Task: estimate the DFT-r2SCAN result for orthorhombic MgNb₂O₆ (space group Pbcn, no. 60).
Answer: calculated E_gap 4.11 eV
Measurements on it find an optical gap of 4.2 eV (single crystal, 15 K, optical absorption edge).

Task: estimate the LDA (VWN) result for SnBi4Se7 (space group P-3m1) (remark: doubtful: the gap is so narrow that the bands may be inverted).
Answer: directionally averaged hole effective mass (harmonic mean) 0.235 m_0

Q: What does MACE-MPA-0 (machine-learned potential) give for trigonal GeSi₁₀C (space group P3m1, no. 156)?
A: The cell volume per atom is 19.1 Å³ per atom.

Q: What does HISS give for VTa2 (space group I4/mmm)?
A: The calculated E_gap is 0.00 eV.